Simulation summary

GGA-PBEsol predicts that CdAu<sub>2</sub>I<sub>4</sub> (P-42m, #111) (remark: without LO-TO splitting) has a highest optical phonon frequency at Γ of 146 cm^-1. r²SCAN predicts that Cd3N2 (P-3m1) (on the lattice of Ca3N2) (remark: without LO-TO splitting) has a highest optical phonon frequency at Γ of 257 cm^-1. PBEsol+SOC predicts that rhombohedral antimony has a volume of 29.9 Å^3/atom. Experimentally, it has a volume of 29.99 Å³/atom (78 K, diffraction). r²SCAN predicts that In<sub>2</sub>GaAlSb<sub>3</sub>As (No. 1) (-1% biaxial strain parallel to (001)) has a distance from aluminum to the furthest atom in its first coordination sphere of 2.674 angstrom and a strain component in the direction normal to (001) of 0.983 %. HISS gives bismuth niobate (Cmc2<sub>1</sub>, #36) (+2.25% strain applied along the [010] axis) a computed VBM–CBM gap of 4.29 eV. In the lab, unstrained BiNbO4 (phase not stated) shows a band gap of 3.5 eV. r²SCAN gives Al<sub>6</sub>AsN<sub>5</sub> (P31m, #157) a G<sub>Hill</sub> of 105.2 GPa, a Hill Young's modulus E<sub>H</sub> of 263.1 GPa, a highest Γ-point phonon frequency of the simulation cell of 730.7 cm^-1, an E<sub>mix</sub> (ref. AlN and AlAs, both P63mc) of 180.6 meV per atom, an isotropic Poisson ratio (VRH) of 0.250 and a longitudinal sound speed in the polycrystalline material of 9.402 km s⁻¹. r²SCAN+D3(BJ) gives Hf4N4AtBr3 (Fmm2) a Br–neighbour distance averaged over the 2 closest atoms of 2.739 angstrom. HSE06 gives HgNaCsSe<sub>2</sub> (I-4m2, #119) a computed direct band gap of 1.388 eV. r²SCAN gives AlGaO<sub>3</sub> (Cm, #8) a static dielectric constant ε<sub>0</sub> of 5.6. MACE-MPA-0 (machine-learned potential) predicts that ZnIrFeHf (F-43m, #216) has an incompressibility of 169 GPa. HISS predicts that CdZnGe<sub>2</sub>P<sub>3</sub>As (P1, #1) (cell parameters taken from ZnCdSi<sub>2</sub>P<sub>3</sub>As) has a computed direct band gap of 2.112 eV. r²SCAN gives RuScSi (P-62m, #189) an electron-phonon resistivity at 300 K of 97.6 μΩ cm. r²SCAN predicts that Zn<sub>3</sub>CdS<sub>3</sub>Se (R3m, #160) has a volume of 21.7 Å^3/atom. GGA-PBEsol gives Hf<sub>3</sub>C<sub>2</sub>N (P-3m1, #164) a softest optical mode frequency at q = 0 (negative if unstable) of 104.4 cm^-1, an ab-plane electron-phonon resistivity at 300 K of 8.579 μΩ cm, a phonon resistivity ρ<sub>ph</sub> parallel to c at T = 300 K of 13.56 μΩ cm, an e-ph coupling constant of 0.276 and an electronic mean free path ℓ at 300 K of 16.37 nm. HSE06 predicts that La2CuSi (Pmmm) has an incompressibility of 56 GPa. TASK predicts that CdMgSSe (P3m1, #156) has a computed VBM–CBM gap of 3.35 eV. r²SCAN predicts that Fe<sub>3</sub>Co<sub>2</sub> (C2/m, #12) ((001) plane strained biaxially by +2.4%, remaining dimensions unchanged) has a mean NN distance of 2.462 angstrom, a smallest first-neighbour distance of iron of 2.462 angstrom and a distance from iron to the furthest atom in its first coordination sphere of 2.540 angstrom. r²SCAN gives In<sub>2</sub>Ti<sub>2</sub>N (R-3m, #166) an ab-plane electron-phonon resistivity at 300 K of 30.43 μΩ cm, a phonon resistivity ρ<sub>ph</sub> parallel to c at T = 300 K of 91.41 μΩ cm, an e-ph coupling constant of 1.098 and an electronic mean free path ℓ at 300 K of 6.338 nm. GGA-PBEsol gives HfK<sub>2</sub>Cl<sub>2</sub>I<sub>4</sub> (C2/m, #12) (+2.4% strain applied along the [001] axis) a computed VBM–CBM gap of 2.07 eV. r²SCAN gives niobium disilicide (Cmcm, #63) (under biaxial strain of -1.2% in the (001) plane) a volume of 14.8 Å^3/atom. Experiment gives unstrained NbSi2 (P6222) a volume of 14.60 Å³/atom (diffraction). r²SCAN predicts that Cd<sub>2</sub>Zn<sub>2</sub>SeS<sub>2</sub>Te (Cm, #8) has a directional harmonic mean hole mass ⟨1/m<sub>h</sub>*⟩⁻¹ of 0.310 m_0, a highest Γ-point phonon frequency of the simulation cell of 281.3 cm^-1 and an E<sub>mix</sub> (ref. Zn<sub>4</sub>SeS<sub>2</sub>Te and Cd<sub>4</sub>SeS<sub>2</sub>Te, both Cm) of 3.422 meV per atom. vdW-DF2 gives InZn<sub>2</sub>LiSe<sub>4</sub> (I-42m, #121) a softest optical mode frequency at q = 0 (negative if unstable) of 61.99 cm^-1. HSE06 predicts that ZnPt<sub>5</sub> (P4/mmm, #123) (remark: doubtful: it includes the strain energy of another functional's geometry) has a formation energy from the elements of -0.25 eV per atom. MS-B86bl predicts that GdScO2 (R-3m) has a net spin moment of 1.75 μ_B/atom. r²SCAN gives AlInPd<sub>2</sub> (P4/mmm, #123) a volume of 15.8 Å^3/atom. GGA-PBEsol gives ZrIr2Pd (P4/mmm) a mean density of states in a window of roughly ±0.2 eV centred on E<sub>F</sub> of 0.645 states/eV per atom, an average Fermi velocity of 4.919 10⁵ m/s, a G<sub>Hill</sub> of 141.0 GPa, a Hill Young's modulus E<sub>H</sub> of 358.6 GPa, a c<sub>11</sub> of 409.5 GPa and a c<sub>12</sub> of 175.7 GPa. LDA gives NiIr<sub>2</sub> (P-3m1, #164) (+2% strain applied along the [11-20] axis) a mean density of states in a window of roughly ±0.2 eV centred on E<sub>F</sub> of 1.332 states/eV per atom, an average Fermi velocity of 3.858 10⁵ m/s, a largest on-site spin moment of 0.000 μ_B, a strain energy E<sub>s</sub> of 7.572 meV per atom and a uniaxial stress (tension positive) of 9.203 GPa. LDA predicts that FeAlSr<sub>2</sub>O<sub>6</sub> (Fm-3m, #225) (remark: not the ground state) has a net spin moment of 0.30 μ_B/atom. HSE06 predicts that AuGeAs<sub>2</sub> (C2/m, #12) (under biaxial strain of +1% in the (100) plane) has a computed VBM–CBM gap of 0.00 eV. GGA-PBEsol gives nickel monoaluminide (Imma, #74) a mean density of states in a window of roughly ±0.2 eV centred on E<sub>F</sub> of 0.246 states/eV per atom, an average Fermi velocity of 6.827 10⁵ m/s, a Drude plasma energy ħω_p averaged over directions of 5.450 eV and a bulk resistivity × MFP, directional mean of 12.75 10⁻¹⁶ Ω m². LDA predicts that half-Heusler IrTiSb has a directional harmonic mean hole mass ⟨1/m<sub>h</sub>*⟩⁻¹ of 0.580 m_0. PET-OMat-S (machine-learned potential) predicts that inverse Heusler Mn2NiGa (F-43m) (remark: doubtful: the cell is unstable against strain in DFT) has an incompressibility of 150 GPa.